Computed values

Formula  Symmetry  System  Functional  Remark  ω_max(Γ) [1/cm]  experiment
K2MgHfTe4  I-42m  -  HSE06 hybrid DFT  without LO-TO splitting  255  -
ordered W0.5Mo0.5Pt2  P4/mmm  [001] axis strained by +2.4%, remaining dimensions unchanged  EAM (force field)  without LO-TO splitting  171  -
ordered Ge0.375Si0.625  R3m  ε_[0001] = -0.8%, uniaxial  HSE06 hybrid DFT  without LO-TO splitting  505  -
CdO  R3m  -  DFT (PBEsol)  without LO-TO splitting  448  CdO (rocksalt, Fm-3m): highest zone-centre phonon = 262 cm⁻¹ (infrared measurements)
Cs3LiMoWO8  P3m1  -  HSE06 hybrid DFT  without LO-TO splitting  980  -
BeZnGe2Sb3P  P1  -  PET-OMat-S (machine-learned potential)  without LO-TO splitting  525  -
Sc8Zr2ZnHg  I4/mmm  +1% uniaxial strain along [110]  DFT (PBEsol)  without LO-TO splitting  223  -
Na2BaSrP2  P-4m2  -  N12  without LO-TO splitting  225  -
Zr2S  P6_3/mmc  ε_[0001] = +1.5%, uniaxial  DFT-LDA  without LO-TO splitting  326  -
Cu2Te2S  C2/m  -  DFT (PBEsol)  without LO-TO splitting  305  -
HfAgZn4  P4/mmm  -  N12  without LO-TO splitting  178  -
double perovskite NaLa2TaO6  -  +0.75% shear deformation between [010] and [100]  r2SCAN meta-GGA  without LO-TO splitting  738  -
RhGa  Pm-3m  on the lattice of CoGa  DFT (PBEsol)  without LO-TO splitting  282  -
CaAg2Ge2  I4/mmm  +2% uniaxial strain along [110]  WC  without LO-TO splitting  267  -
KLaSn2O6  Imm2  -  r²SCAN+D3(BJ)  without LO-TO splitting  769  -
In2Ga4PAs5  Pmm2  -3.6% uniaxial strain along [001], other dimensions held  DFT (PBEsol)  without LO-TO splitting  373  -
FeTaF6  Fm-3m  ε_[001] = +2%, uniaxial  DFT (PBEsol)  without LO-TO splitting  576  -
rhombohedral KNbO3  -  ε_[1-100] = +1.5%, uniaxial  DFT (PBEsol)  without LO-TO splitting  584  unstrained KNbO3 (R3m): highest zone-centre phonon = 600 cm⁻¹ (A1(TO) frequency)
ordered Cd0.2Zn0.8Se  R3m  under biaxial strain of -2.25% in the (0001) plane  DFT (PBEsol)  without LO-TO splitting  245  -
Ca2PtAuP2  P-6m2  under biaxial strain of +1.5% in the (001) plane  DFT (PBEsol)  without LO-TO splitting  313  -
B2 TiCu  Pm-3m  -  DFT (PBEsol)  without LO-TO splitting  210  -
La2Rh2Ag  P2/m  +1.2% biaxial strain in the (001) plane  PET-MAD-S 1.6 (machine-learned potential)  without LO-TO splitting  166  -
M-YTaO4  C2/c  +3% uniaxial strain along [100]  PBE0  without LO-TO splitting  822  unstrained YTaO4 (C2/c): highest zone-centre phonon = 825 cm⁻¹ (powder, Raman at room temperature)
Sc2RuPt  P4/mmm  under biaxial strain of +3% in the (100) plane  DFT (PBEsol)  without LO-TO splitting  307  -
CaZr2Ir2  I4/mmm  under biaxial strain of -3% in the (001) plane  r2SCAN meta-GGA  without LO-TO splitting  254  -
SrMgAg2Si2  P-3m1  -  DFT (PBEsol)  without LO-TO splitting  268  -
ScPdGa  P-6m2  -  BEEF-vdW  without LO-TO splitting  215  -
Zr2PdAu3Al2  P3m1  -  MACE-MPA-0 (machine-learned potential)  without LO-TO splitting  273  -
CsRbLi4BiSb  Pmm2  at 8 GPa  PET-OMat-S (machine-learned potential)  without LO-TO splitting  468  -
scheelite-type CaWO4  -  -  HSE06 hybrid DFT  without LO-TO splitting  949  highest zone-centre phonon = 911 cm⁻¹ (room-temperature Raman scattering)
full-Heusler Co2FeSi  -  [001] axis strained by -3.6%, remaining dimensions unchanged  r2SCAN meta-GGA  without LO-TO splitting  363  -
TiTaCu  P4/nmm  at 9 GPa  EAM (force field)  without LO-TO splitting  280  -